First-principles data

We ran PBE on Cu<sub>3</sub>AgO<sub>2</sub> (R-3m, no. 166) (remark: doubtful) and found that its one-third of the trace of the high-frequency dielectric tensor is 8.746 and its zero-frequency electronic refractive index (directional average) is 2.957.
We ran PBEsol on LiSr<sub>3</sub>AsO<sub>6</sub> (R-3c, no. 167) and found that its one-third of the trace of the high-frequency dielectric tensor is 3.811, its zero-frequency electronic refractive index (directional average) is 1.952 and its optical birefringence (extraordinary minus ordinary) is -0.037.
When tetragonal perovskite SrZrO<sub>3</sub> is calculated with PBEsol, the one-third of the trace of the high-frequency dielectric tensor is 4.678, the zero-frequency electronic refractive index (directional average) is 2.163 and the optical birefringence (extraordinary minus ordinary) is 0.034.
We ran PBE+D2 on ordered Rb<sub>0.5</sub>K<sub>0.5</sub>ZnF<sub>3</sub> (Fm-3m, no. 225) and found that its one-third of the trace of the high-frequency dielectric tensor is 2.422, its zero-frequency electronic refractive index (directional average) is 1.556 and its optical birefringence (extraordinary minus ordinary) is 0.000.
We ran LDA on rhombohedral LaAlO<sub>3</sub> and found that its one-third of the trace of the high-frequency dielectric tensor is 4.742, its zero-frequency electronic refractive index (directional average) is 2.178 and its optical birefringence (extraordinary minus ordinary) is -0.015. In the lab, it shows an electronic permittivity of 4.51 (perovskite, single crystal, FTIR reflectivity with factorized TO-LO fit) and a refractive index of 2 (single crystal, at 611 nm).
We ran PBEsol on ordered Na<sub>0.25</sub>Li<sub>0.75</sub>F (Pm-3m, no. 221) and found that its one-third of the trace of the high-frequency dielectric tensor is 2.006, its zero-frequency electronic refractive index (directional average) is 1.416 and its optical birefringence (extraordinary minus ordinary) is 0.000.
When MgZn<sub>4</sub>S<sub>4</sub>O (Imm2, no. 44) is calculated with PBEsol, the one-third of the trace of the high-frequency dielectric tensor is 5.657 and the zero-frequency electronic refractive index (directional average) is 2.378.
We ran PBEsol+D3(BJ) on K2O6BrCl (R3m) and found that its one-third of the trace of the high-frequency dielectric tensor is 2.657, its zero-frequency electronic refractive index (directional average) is 1.630 and its optical birefringence (extraordinary minus ordinary) is -0.133.
We ran PBEsol on elpasolite K<sub>2</sub>NaAlH<sub>6</sub> and found that its one-third of the trace of the high-frequency dielectric tensor is 3.359, its zero-frequency electronic refractive index (directional average) is 1.833 and its optical birefringence (extraordinary minus ordinary) is 0.000.
When zinc-blende AlAs (F-43m) is calculated with PBEsol, the one-third of the trace of the high-frequency dielectric tensor is 9.565. When it is measured, the electronic permittivity is 8.16 (zincblende).
When AgTlI<sub>2</sub> (I4/mcm, no. 140) is calculated with PBEsol (remark: doubtful), the one-third of the trace of the high-frequency dielectric tensor is 7.250 and the zero-frequency electronic refractive index (directional average) is 2.693.
We ran PBEsol on InAlS<sub>3</sub> (R3c, no. 161) and found that its one-third of the trace of the high-frequency dielectric tensor is 8.310 and its zero-frequency electronic refractive index (directional average) is 2.883.